Simulation summary

* TiMoBr6 (titanium molybdenum bromide) [F222]: r2SCAN+rVV10 atomic volume 27.9 A^3/atom
* Cs2TlSrBr5 [Pmc21]: r2SCAN atomic volume 41.5 A^3/atom
* lithium cobalt phosphate [Pc]: r2SCAN+U atomic volume 12.0 A^3/atom; vs experiment: LiCoPO4 (Pnma): volume = 10.12 Å³/atom (298 K, diffraction)
* NaCoMoCl6 [P312]: r2SCAN+U atomic volume 23.7 A^3/atom